First-principles data

DFT-PBEsol run on zinc-blende indium(III) phosphide(110) slab (F-43m), 10.4 Å film finished: calculated band gap = 0.97 eV; vs measured: bulk InP (F-43m): band gap 1.35 eV (300 K)
GW (G0W0@PBEsol) run on trigonal Na2Li2SeS3 (P3m1) finished: calculated band gap = 2.11 eV
HSE06@PBE run on monoclinic Pb2SSe (C2/m) finished: calculated band gap = 0.47 eV; vs measured: PbS0.5Se0.5 (alloy, Fm-3m): band gap 0.33 eV (300 K)
DFT-PBE run on cubic Ta3In (Fm-3m) finished: calculated band gap = 0.00 eV